U2(C2O4)F6·2H2O (C2/c): calculated and measured properties

### Volume
| source | value | notes |
|---|---|---|
| r²SCAN+U | 11.29 Å³/atom | calculated |
| lab | 11.22 Å³/atom | 293 K, diffraction |